Computed values

[EAM (force field)] rhombohedral intermetallic CuAl4 (R-3m): elastic constant C44 = 29.69 GPa, Poisson's ratio (Hill average) = 0.336, longitudinal speed of sound in a polycrystal = 5.960 km/s, transverse speed of sound in a polycrystal = 2.961 km/s, elastic Debye temperature = 394.7 K
[PBEsol] Cd3HgS2Se2 (P3m1): elastic constant C44 = 13.44 GPa, Poisson's ratio (Hill average) = 0.373, longitudinal speed of sound in a polycrystal = 3.584 km/s, transverse speed of sound in a polycrystal = 1.612 km/s, elastic Debye temperature = 181.5 K
[PET-MAD-S 1.6 (machine-learned potential)] hexagonal NbTiGeC (P6_3mc): elastic constant C44 = 134.2 GPa, Poisson's ratio (Hill average) = 0.244, longitudinal speed of sound in a polycrystal = 6.396 km/s, transverse speed of sound in a polycrystal = 3.720 km/s, elastic Debye temperature = 512.9 K
[PET-OMAD-S (machine-learned potential)] Ba2Ge3Si (P-6m2): elastic constant C44 = 32.63 GPa, Poisson's ratio (Hill average) = 0.348
[PET-MAD-S 1.6 (machine-learned potential)] rhombohedral magnesium mercury zinc telluride (Mg2HgZnTe4) (R3m): elastic constant C44 = 11.62 GPa, Poisson's ratio (Hill average) = 0.335, longitudinal speed of sound in a polycrystal = 3.319 km/s, transverse speed of sound in a polycrystal = 1.652 km/s, elastic Debye temperature = 172.4 K
[PET-OMat-S (machine-learned potential)] trigonal sodium lithium magnesium telluride (NaLiMgTe2) (P3m1): elastic constant C44 = 7.95 GPa, Poisson's ratio (Hill average) = 0.293, longitudinal speed of sound in a polycrystal = 3.221 km/s, transverse speed of sound in a polycrystal = 1.744 km/s, elastic Debye temperature = 189.2 K
[PET-OMAD-S (machine-learned potential)] tetragonal intermetallic Mg2AuCu (P4/mmm): elastic constant C44 = 62.33 GPa, Poisson's ratio (Hill average) = 0.324, longitudinal speed of sound in a polycrystal = 3.919 km/s, transverse speed of sound in a polycrystal = 1.999 km/s, elastic Debye temperature = 263.3 K
[PET-OMAD-S (machine-learned potential)] chalcopyrite silver thiogallate: elastic constant C44 = 23.45 GPa, Poisson's ratio (Hill average) = 0.365, longitudinal speed of sound in a polycrystal = 4.465 km/s, transverse speed of sound in a polycrystal = 2.056 km/s, elastic Debye temperature = 250.1 K; vs measured: C44 24.9 GPa (average of published measurements), Poisson's ratio 0.37, Debye temperature 255 K (single crystal)
[PET-MAD-S 1.6 (machine-learned potential)] tetragonal Ga2GeSe (I-42d): elastic constant C44 = 38.54 GPa, highest zone-centre vibration of the computed cell = 300.3 cm⁻¹, Poisson's ratio (Hill average) = 0.284, longitudinal speed of sound in a polycrystal = 4.466 km/s, transverse speed of sound in a polycrystal = 2.453 km/s, elastic Debye temperature = 283.3 K
[PET-OMat-S (machine-learned potential)] trigonal lead lanthanum sulfide (Pb2LaS3) (P-3m1): elastic constant C44 = 9.24 GPa, Poisson's ratio (Hill average) = 0.426, longitudinal speed of sound in a polycrystal = 2.376 km/s, transverse speed of sound in a polycrystal = 0.851 km/s, elastic Debye temperature = 95.23 K
[PET-OMAD-S (machine-learned potential)] Cd4HgS2Se3 (R3m): elastic constant C44 = 12.69 GPa, Poisson's ratio (Hill average) = 0.374, longitudinal speed of sound in a polycrystal = 3.535 km/s, transverse speed of sound in a polycrystal = 1.586 km/s, elastic Debye temperature = 177.8 K
[PBEsol] cubic platinum nickel silicide (PtNiSi) (F-43m): elastic constant C44 = 61.93 GPa, Poisson's ratio (Hill average) = 0.397, longitudinal speed of sound in a polycrystal = 4.896 km/s, transverse speed of sound in a polycrystal = 2.023 km/s, elastic Debye temperature = 284.9 K
[PET-OMat-S (machine-learned potential)] YPtAuAg (I-4m2): elastic constant C44 = 59.47 GPa, Poisson's ratio (Hill average) = 0.369, longitudinal speed of sound in a polycrystal = 3.544 km/s, transverse speed of sound in a polycrystal = 1.615 km/s, elastic Debye temperature = 202.9 K
[PET-OMat-S (machine-learned potential)] tetragonal zirconium copper silicide (ZrCu2Si2) (I4/mmm): elastic constant C44 = 78.02 GPa, Poisson's ratio (Hill average) = 0.287, longitudinal speed of sound in a polycrystal = 6.119 km/s, transverse speed of sound in a polycrystal = 3.344 km/s, elastic Debye temperature = 455.6 K
[PBEsol] Ca3Al3Si2TaO14 (P321): elastic constant C44 = 44.91 GPa, highest zone-centre vibration of the computed cell = 973.3 cm⁻¹, Poisson's ratio (Hill average) = 0.319, longitudinal speed of sound in a polycrystal = 6.465 km/s, transverse speed of sound in a polycrystal = 3.331 km/s, elastic Debye temperature = 487.8 K
[GFN1-xTB (tight binding)] trigonal BAl3P3As (P3m1): elastic constant C44 = 30.34 GPa, Poisson's ratio (Hill average) = 0.316, Vickers hardness (empirical estimate) = 5.334 GPa, longitudinal speed of sound in a polycrystal = 6.835 km/s, transverse speed of sound in a polycrystal = 3.542 km/s, elastic Debye temperature = 441.3 K
[PBEsol] cubic intermetallic TiPd2In (Fm-3m): elastic constant C44 = 70.37 GPa, Drude plasma energy (mean over directions) = 3.620 eV, resistivity times mean free path, ρλ (mean over directions) = 12.05 10⁻¹⁶ Ω m², Poisson's ratio (Hill average) = 0.411
[PET-MAD-S 1.6 (machine-learned potential)] HgGaAsS (R3m): elastic constant C44 = 27.50 GPa, Poisson's ratio (Hill average) = 0.289, longitudinal speed of sound in a polycrystal = 3.898 km/s, transverse speed of sound in a polycrystal = 2.124 km/s, elastic Debye temperature = 243.5 K
[PET-OMat-S (machine-learned potential)] rhombohedral intermetallic Ta2VFe3 (R-3m): elastic constant C44 = 64.18 GPa, Poisson's ratio (Hill average) = 0.314, longitudinal speed of sound in a polycrystal = 4.876 km/s, transverse speed of sound in a polycrystal = 2.538 km/s, elastic Debye temperature = 356.5 K
[MACE-MPA-0 (machine-learned potential)] rhombohedral indium aluminum arsenide (In2Al3As5) (R-3m): elastic constant C44 = 36.48 GPa, Poisson's ratio (Hill average) = 0.314, longitudinal speed of sound in a polycrystal = 4.537 km/s, transverse speed of sound in a polycrystal = 2.365 km/s, elastic Debye temperature = 288.2 K
[MACE-MPA-0 (machine-learned potential)] Hg5MgSe2Te4 (P3m1): elastic constant C44 = 11.45 GPa, Poisson's ratio (Hill average) = 0.333, longitudinal speed of sound in a polycrystal = 2.846 km/s, transverse speed of sound in a polycrystal = 1.425 km/s, elastic Debye temperature = 145.9 K
[PET-OMat-S (machine-learned potential)] tetragonal intermetallic Nb2PtCu (I4/mmm): elastic constant C44 = 106.0 GPa, Poisson's ratio (Hill average) = 0.327
[Stillinger-Weber (force field)] rhombohedral Zn5S4Te (R3m): elastic constant C44 = 25.10 GPa, Poisson's ratio (Hill average) = 0.352, longitudinal speed of sound in a polycrystal = 5.862 km/s, transverse speed of sound in a polycrystal = 2.801 km/s, elastic Debye temperature = 335.9 K
[PET-OMAD-S (machine-learned potential)] tetragonal cesium gold hydride (Cs2AuH5) (I4mm): elastic constant C44 = 4.89 GPa, Poisson's ratio (Hill average) = 0.315, longitudinal speed of sound in a polycrystal = 1.974 km/s, transverse speed of sound in a polycrystal = 1.026 km/s, elastic Debye temperature = 121.8 K